Ca3O4Zn in Cmmm, #65, -2.4% uniaxial strain along [001], other dimensions held / mTASK / calculated energy band gap: 5.1 eV
CLa2Ru in Immm, #71 / mBEEF / calculated energy band gap: 0.0 eV
GeS2 (germanium disulphide) in I-42d, #122 / HSEsol / calculated energy band gap: 3.6 eV [expt.: GeS2 (amorphous): optical gap = 3.07 eV (298 K, Tauc gap)]
CuLaO2 in P63/mmc, #194 / PBEsol+D3(BJ) / calculated energy band gap: 2.4 eV
BaNb2O6 (barium metaniobate) in C2/m, #12, -0.8% uniaxial strain along [001] / DFT (PBEsol) / calculated energy band gap: 3.4 eV [expt.: unstrained BaNb2O6 (C2221): band gap = 3.77 eV (powder, diffuse reflectance)]
Ge3S3Se2Te in P3m1, #156, on the lattice of Hf3S3Se2Te / hybrid DFT (HSE06) / calculated energy band gap: 0.0 eV
Sc2Te in I4/mmm, +1.5% biaxial strain in the (001) plane / hybrid DFT (HSE06) / calculated energy band gap: 0.0 eV
ordered Cd0.5Zn0.5Se0.5Te0.5 in I212121, #24 / MS0 / calculated energy band gap: 1.0 eV
Ge3O2Se4 in P1, #1, -1.2% biaxial strain in the (010) plane / mBJ / calculated energy band gap: 2.2 eV
half-Heusler AsCoZr, +1.2% biaxial strain in the (001) plane / SCAN0 / calculated energy band gap: 2.7 eV
NaSbSe2 in R-3m, #166 / r²SCAN50 / calculated energy band gap: 2.9 eV [expt.: NaSbSe2 (Fm-3m): band gap = 1.3 eV (298 K, approximate)]
AlIn3N3Sb in Pmm2, #25 / HSE12+SOC / calculated energy band gap: 0.0 eV